DFT results

Bi4O7 (P-1), -3% biaxial strain in the (100) plane | r²SCAN | calculated VBM–CBM gap: 1.4 eV [measured: unstrained Bi4O7 (P-1): band gap = 1.89 eV (optical gap quoted from earlier work)]
Li2HgSiSe2Te2 (Fmm2), shear strain of +1.2% between the [010] and [100] directions | mBJ | calculated VBM–CBM gap: 1.2 eV
Sc2TaC2 (C2/c) | OFR2 | calculated VBM–CBM gap: 0.0 eV
Mg2Cd2SSe2Te (Amm2) | HSE06 | calculated VBM–CBM gap: 2.0 eV